DFT results

Task: estimate the r²SCAN result for Ba2PtIn3 (Cm).
Answer: ρ 7.34 g/cc, E_compound − E_competing phases 48 meV/atom, cohesive energy of the solid 3.51 eV/atom and electronic density of states at the Fermi level N(EF) 0.31 per eV per atom

Q: What does r²SCAN give for intermetallic Mn2Ir (Cmcm)?
A: The ρ is 12.10 g/cc, the E_compound − E_competing phases is -9 meV/atom, the cohesive energy of the solid is 4.94 eV/atom and the electronic density of states at the Fermi level N(EF) is 0.45 per eV per atom.

Q: What does perturbation theory (r²SCAN) give for Ga8As7P (F-43m)?
A: The ε∞ (AMSET input) is 11.3.

Task: estimate the the Bethe-Salpeter equation for an X-ray absorption spectrum (on r²SCAN's bands) result for defect chalcopyrite HgAl2S4.
Answer: BSE-calculated cross-section σ at the first peak of the sulfur K-edge NEXAFS spectrum 0.14 Mb

Task: estimate the G0W0 from r²SCAN (with r²SCAN's spin-orbit coupling added) result for RaSi2O5 (C2/c).
Answer: calculated G0W0+SOC direct band gap 7.63 eV and calculated minimum direct gap minus fundamental gap from G0W0 with spin-orbit coupling 0.00 eV

Q: What does AMSET without the carriers' screening of phonons (r²SCAN's bands fitted to HSE06's, with spin-orbit coupling) give for the gallium tin oxide Ga4SnO8 (C2/m)?
A: The μe (AMSET, 900 K) is 17 cm²/Vs, the (S²σ)_max (n-type, T = 900 K, AMSET) is 2.5 μW/(cm K²), the AMSET thermopower at n = 10¹⁹ cm⁻³ and T = 900 K is -263 μV K⁻¹, the peak n-type ZT at 900 K with an assumed lattice thermal conductivity is 0.18, the second-best-axis μn at 900 K computed with AMSET is 17 cm²/Vs and the Fröhlich scattering rate for electrons in the pristine material at 900 K is 338.1 per ps.

Q: What does r²SCAN+U give for Ruddlesden–Popper Sr3Ti2O7 (I4/mmm)?
A: The ρ is 5.03 g/cc and the E_compound − E_competing phases is -2 meV/atom.

Task: estimate the HSE06 result for SrSiTeO6 (P312).
Answer: calculated minimum direct band gap 5.76 eV, ρ 4.89 g/cc and E_compound − E_competing phases 14 meV/atom

Q: What does r²SCAN give for the (01-18) calcite-type GaBO3 surface?
A: The surface energy σ is 1.1 J/m^2.

Q: What does r²SCAN, with independent particles give for intermetallic Sm3Mg4Ga4 (Immm)?
A: The thin-film extinction coefficient (k) at λ = 365 nm is 2.78 and the film refractive index at 365 nm is 2.23.

Q: What does r²SCAN+rVV10 give for the (101) surface of Bi3SbS6 (P21/m)?
A: The surface energy σ is 0.3 J/m^2.

Q: What does r²SCAN+rVV10 give for CoSbTe (P2/m)?
A: The net magnetization is 0.1 μB per atom.

Q: What does r²SCAN give for the molybdenum boride Mo3B2 (P4/mbm)?
A: The volume is 11 Å³ per atom.

Q: What does r²SCAN with independent particles and r²SCANh's gap give for the cesium titanium oxide Cs2Ti5O11 (C2/m) (gap: own, wavelength: 589, thickness: 500)?
A: The variation of the optical absorption onset with polarisation is 0.42 eV, the linear absorption coefficient at a wavelength of 589 nm is 0.00 per μm, the maximum theoretical power conversion efficiency (PCE) of a solar absorber layer 500 nm thick is 0.0 %, the IPA optical dielectric constant is 4.10 and the V-number is 24.8.

Task: estimate the Boltzmann equation in r²SCAN+rVV10, with Ga's mass set to 27 result for Ga4SnSb2Te (I-42m) (temperature: 300, mass of: Ga, mass: 27.0).
Answer: off-diagonal share of the phonon thermal conductivity at 300 K from r2SCAN Boltzmann transport with one atomic species assigned a different mass 0.63 %, 4-phonon to total scattering rate ratio τ_4ph⁻¹/τ_tot⁻¹ for heat-carrying modes with one element's mass rescaled (phonon BTE, r2SCAN, 300 K) 14.7 %, mean free path Λ50 at which the normalized cumulative κ_lat reaches 0.5 (r²SCAN BTE, one element's mass modified, T = 300 K) 275.0 nm, r2SCAN phonon thermal conductivity in the a direction at 300 K from Boltzmann transport theory with one element's mass artificially altered 22.78 W m-1 K-1, b-direction κph at 300 K from the Peierls–Boltzmann equation at the r²SCAN level, with one element assigned a different atomic mass 22.78 W m-1 K-1 and phonon thermal conductivity in the c direction at 300 K from the BTE with r2SCAN force constants and one element assigned a different mass 19.42 W m-1 K-1

Task: estimate the r²SCAN, quasi-harmonic to first order result for wolframite-type InNbO4.
Answer: r²SCAN orientation-averaged coefficient of linear thermal expansion at 300 K 4.5 ppm/K, mean linear CTE (300–1000 K, r2SCAN) 5.7 ppm/K, r2SCAN-calculated mean Grüneisen constant at 300 K 0.92 and r2SCAN thermal pressure coefficient at 300 K 2.39 MPa/K

Q: What does r²SCAN+DMFT at 600 K with a fixed double counting, paramagnetic, with an assumed rate for phonons give for intermetallic Mn2Pd3 (I4/mmm)?
A: The Seebeck coefficient S at T = 600 K from dynamical mean-field theory is 34.1 μV K⁻¹.

Q: What does r²SCAN+rVV10 give for the (101) surface of HgSn3SbAs (P21/m)?
A: The surface energy σ is 0.5 J/m^2.

Task: estimate the r²SCAN result for the calcium gallium germanide CaGaGe (P6_3/mmc).
Answer: rms Fermi velocity 4.19 10⁵ m/s, plasma frequency for light polarized along a 1.82 eV, ωp (E ∥ b) 1.82 eV and c-axis plasma frequency 2.99 eV

Task: estimate the r²SCAN+U result for LiScGeO4 (Pnma).
Answer: formation enthalpy -2.8 eV/atom

Task: estimate the r²SCAN result for the iron cobalt germanide FeCo3Ge (R-3m).
Answer: net magnetization 1.5 μB per atom

Q: What does PBEsol give for intermetallic LiGa (Fd-3m)?
A: The room-temperature resistivity is 38 μΩ·cm.

Q: What does r²SCAN's bands fitted to HSE06's (with spin-orbit coupling) give for LiSi2N3 (Cmc21)?
A: The band gap used in the calculation (HSE06 with spin-orbit coupling) is 6.51 eV.

Q: What does first-order quasi-harmonic phonons in HSE06 (with r²SCAN's k-mesh correction) give for Zr4GeSi3 (P2_1/m)?
A: The HSE06 equilibrium volume at 300 K with phonon contributions is 17.91 Å³ per atom and the fraction of the positive contribution to thermal expansion canceled by modes with negative Grüneisen parameters at 300 K (HSE06) is 0.00 %.

Q: What does HSE06 give for the barium calcium titanium oxide BaCaTi2O6 (I4mm)?
A: The calculated electronic band gap is 3.7 eV.

Q: What does Ziman's formula (on r²SCAN's electron-phonon coupling, with PBEsol's spin-orbit correction) give for the hafnium titanium nitride Hf2TiN (Immm)?
A: The temperature coefficient of the phonon-limited resistivity at 300 K (r2SCAN, with any spin-orbit correction) is 0.387 % per K.

Task: estimate the r²SCAN result for the niobium nickel boride NbNiB2 (Pnma).
Answer: G-modulus 188 GPa and E-modulus 463 GPa

Task: estimate the r²SCAN+rVV10 result for KAg2SbS4 (I-42m).
Answer: volume 25 Å³ per atom
Measurements on KAg2SbS4 (I-42m) find a volume of 25.01 Å³/atom (diffraction).

Q: What does r²SCAN give for Ti2GaN (P63/mmc)?
A: The ρ is 5.78 g/cc, the E_compound − E_competing phases is -42 meV/atom, the cohesive energy of the solid is 5.57 eV/atom and the electronic density of states at the Fermi level N(EF) is 0.41 per eV per atom.
In experiments on Ti2GaN (P63/mmc), the density is 5.73 g/cm³ (hexagonal, calculated from lattice parameters).

Q: What does r²SCAN give for Sc2GeAs (Cmcm)?
A: The volume is 20 Å³ per atom.

Task: estimate the a thermal average over PBEsol's bands (fitted to HSE06's) result for Al2SbAs (P-4m2).
Answer: HSE06 conductivity effective mass of electrons 0.221 m_e

Task: estimate the r²SCAN result for the (011) surface of Mn8Ge (Fmmm).
Answer: surface energy σ 1.6 J/m^2